DFT results

## VFe4AlSi2 (R-3m), (10-10) plane strained biaxially by -1.5%
r2SCAN meta-GGA results
atomic volume: 10.4 Å3/atom

## Sc2SiGeSe6 (R3)
PET-OMAD-S+D3(BJ) (machine-learned potential) results
atomic volume: 22.3 Å3/atom

## yttrium oxytelluride (I4/mmm), (110) plane strained biaxially by -1.6%
r2SCAN meta-GGA results
atomic volume: 18.7 Å3/atom

## Ta2PtPd (Cmmm), +0.5% biaxial strain in the (001) plane
optB88-vdW results
atomic volume: 16.5 Å3/atom

## CaPdAlSi2 (I-4m2), +2.4% biaxial strain in the (100) plane
HSE06 hybrid DFT results
atomic volume: 18.1 Å3/atom

## VTi3C4 (I4/mmm)
PET-MAD-S 1.6 (machine-learned potential) results
atomic volume: 9.9 Å3/atom

## Cd2Zn3S4Se (I-4m2)
r2SCAN meta-GGA results
atomic volume: 22.3 Å3/atom

## ordered GaSb0.25As0.75 (Cm)
MACE-MPA-0 (machine-learned potential) results
atomic volume: 25.2 Å3/atom

## CdGdPtGe2 (F222)
DFT (PBEsol) results
atomic volume: 19.2 Å3/atom

## ordered Si0.5Ge0.125Sn0.375 (P-43m)
r2SCAN meta-GGA results
atomic volume: 25.7 Å3/atom

## Hf2OSe (P63/mmc)
DFT (PBEsol) results
atomic volume: 14.9 Å3/atom

## In7As2Sb5 (R3m), ε_[11-20] = -1.5%, uniaxial
HSE06 hybrid DFT results
atomic volume: 32.9 Å3/atom

## Zn6S3Se2Te (P3m1)
Stillinger-Weber (force field) results
atomic volume: 22.5 Å3/atom

## Ti4N (Cmmm)
DFT (PBEsol) results
atomic volume: 14.2 Å3/atom

## AuSn2Sb (R-3m), (0001) plane strained biaxially by +3%
AM05 results
atomic volume: 25.4 Å3/atom

## ScSeF (C2/m), +0.75% biaxial strain in the (001) plane
MACE-MPA-0+D3(BJ) (machine-learned potential) results
atomic volume: 18.0 Å3/atom

## Cd6HgSe3Te4 (R3m)
Stillinger-Weber (force field) results
atomic volume: 31.2 Å3/atom

## MnBeZn2O4 (I-42m), ε_[110] = -2.4%, uniaxial
r2SCAN meta-GGA results
atomic volume: 10.5 Å3/atom

## Cd4HgS3Se2 (Imm2)
DFT (PBEsol) results
atomic volume: 26.1 Å3/atom

## SrCO3 (R3m), -2.25% biaxial strain in the (11-20) plane
MS0 results
atomic volume: 12.7 Å3/atom
lab value: unstrained SrCO3 (Pnma): volume = 12.76 Å³/atom (diffraction)

## Ge3S5Te (P31m)
vdW-DF3-opt1 results
atomic volume: 20.9 Å3/atom

## Ra2LaMoO6 (Fm-3m)
r2SCAN+SOC results
atomic volume: 16.4 Å3/atom

## Ba2PdGe (Amm2)
r2SCAN+SOC results
atomic volume: 32.5 Å3/atom

## ZnCdGa4O8 (F-43m)
DFT (PBEsol) results
atomic volume: 11.0 Å3/atom

## rock salt potassium fluoride
HSE06 hybrid DFT results
atomic volume: 19.4 Å3/atom
lab value: volume = 19.11 Å³/atom (diffraction)

## Li4HfS4 (I-42m)
OFR2 results
atomic volume: 21.0 Å3/atom

## ZrV2C2 (Immm)
r2SCAN+D3(BJ) results
atomic volume: 12.1 Å3/atom

## Ba2TiSnO6 (Fm-3m)
DFT-LDA results
atomic volume: 12.9 Å3/atom

## Al2PbBr6 (R3)
r2SCAN+D3(BJ) results
atomic volume: 33.5 Å3/atom

## CaHf2Ir2 (I4/mmm)
HSE06 hybrid DFT results
atomic volume: 22.0 Å3/atom

## TaVIr6Al4 (I4/mmm)
SOGGA results
atomic volume: 13.7 Å3/atom

## ordered MoGe0.5Si1.5 (C2)
r2SCAN meta-GGA results
atomic volume: 13.7 Å3/atom